DFT results

crystal; space group; case; theory; remark; result; lab value
Fr2KYI6; Fm-3m; -; MS1; -; heat of formation -1.69 eV atom⁻¹; -
AlB₃N₃As; Cm; -; AM05; -; theoretical bandgap energy 0.00 eV; -
Pt₄AlGa₃Ge₄; P-43m; -; DFT-HSE06; -; heat of formation -0.62 eV atom⁻¹; -
ScHfIrAg; F-43m; -; DFT-PBEsol; -; θ_D from elastic constants 234.4 K; -
CaTiF6; Fm-3m; -; M06-SX; -; cell volume per atom 17.7 A^3/atom; CaTiF6 (R-3m): volume 16.99 Å³/atom (diffraction)
SrZn2As2; I4/mmm; -; PET-MAD-S 1.6 (machine-learned potential); -; cell volume per atom 21.7 A^3/atom; -
Ag2HgSnS4; I-42m; -; DFT-r2SCAN; -; lowest optical phonon frequency at Γ (imaginary shown as negative) 23.32 cm⁻¹; -
MgAg₂SnSe₄; I-42m; (100) plane strained biaxially by -0.5%; HSEsol; -; theoretical bandgap energy 0.97 eV; -
WVRh₆; P-6m2; -; optB88-vdW; -; density of states within about 0.2 eV of the Fermi energy 0.689 states/eV per atom; -
Rb₃LaCl₆; C2/m; -; DFT-PBEsol; -; "lowest optical phonon frequency at Γ (imaginary shown as negative) -25.38 cm⁻¹; mean electronic dielectric constant ε_∞ 2.505; isotropically averaged refractive index n(λ → ∞) 1.583"; -
Ni₅Ag; Cmmm; in the Ni₅In lattice; DFT-PBEsol; without LO-TO splitting; highest Γ-point phonon frequency 259 cm⁻¹; -
CrRh₄; I4/m; +1% uniaxial deformation along [100]; DFT-PBEsol; -; net magnetic moment μ 0.26 μB per atom; -